DFT results

rigid-ion Morse (force field) run on delafossite ScCuO2 [R-3m], +1% biaxial strain in the (11-20) plane finished: cell volume per atom = 12.9 Å³/atom; vs observed: unstrained ScCuO2 (R-3m): volume = 12.75 Å³/atom (diffraction)
LDA run on ordered Rb0.5K1.5NaP [P3m1] finished: cell volume per atom = 28.7 Å³/atom
r²SCAN run on RbCrTeS [Cm] finished: cell volume per atom = 26.6 Å³/atom
r2SCAN+rVV10 run on β-cristobalite silica [I-42d] finished: cell volume per atom = 14.4 Å³/atom; vs observed: SiO2 (P3121): volume = 12.62 Å³/atom (diffraction)
PET-MAD-S 1.6 (machine-learned potential) run on LiTl2GaF6 [P-3m1] finished: cell volume per atom = 15.1 Å³/atom
optB88-vdW run on Sc2Zr2FeRuCo2 [I4mm] finished: cell volume per atom = 15.9 Å³/atom
LDA run on Cu7Si [Fm-3m] finished: cell volume per atom = 11.0 Å³/atom
PBEsol run on TiSiC2 [P63mc] finished: cell volume per atom = 11.6 Å³/atom
BEEF-vdW run on Ag2Br3Cl [Pm] (remark: doubtful: it relaxed to a cell whose proportions differ from the given one's by over 8%) finished: cell volume per atom = 31.3 Å³/atom
PBEsol run on aluminum monotelluride (AlTe) [Fm-3m] finished: cell volume per atom = 24.3 Å³/atom
HSE06 run on ScAgAu [I4mm] finished: cell volume per atom = 18.5 Å³/atom
PBEsol run on Ti4ZnC2S [P-6m2] finished: cell volume per atom = 12.8 Å³/atom
HSE12s run on lead diselenide (PbSe2) [I4/mcm], at 0.5 GPa finished: cell volume per atom = 26.8 Å³/atom
LDA run on Pd2In3 [P-3m1] finished: cell volume per atom = 19.1 Å³/atom
PBEsol run on MgSm2Y [P4mm] finished: cell volume per atom = 30.7 Å³/atom
SevenNet-l3i5 (machine-learned potential) run on ordered Cd0.5Hg0.5Se0.25S0.5Te0.25 [Pm], +1% uniaxial strain along [010] finished: cell volume per atom = 29.9 Å³/atom
HSE06 run on A15 Nb3Au, -0.5% biaxial strain in the (110) plane finished: cell volume per atom = 17.5 Å³/atom; vs observed: unstrained Nb3Au (Pm-3n): volume = 17.73 Å³/atom (diffraction)
PBEsol run on RhPt [P4/mmm] finished: cell volume per atom = 14.3 Å³/atom
MACE-MPA-0 (machine-learned potential) run on TaIr [Cmmm] finished: cell volume per atom = 16.3 Å³/atom; vs observed: TaIr (Pmma): volume = 15.47 Å³/atom (diffraction)
MACE-MPA-0 (machine-learned potential) run on Ca2Pd3Al [R-3m] finished: cell volume per atom = 19.3 Å³/atom
PET-OMAD-S (machine-learned potential) run on Nb3Mo3Al2 [R32] finished: cell volume per atom = 15.9 Å³/atom
HISS run on Ni4LiCu [P2/m] (remark: doubtful) finished: cell volume per atom = 11.7 Å³/atom
LDA run on Co2AlGe2 [P-3m1] finished: cell volume per atom = 12.8 Å³/atom
PET-MAD-S 1.6 (machine-learned potential) run on BaAu3Si [R3m] finished: cell volume per atom = 23.5 Å³/atom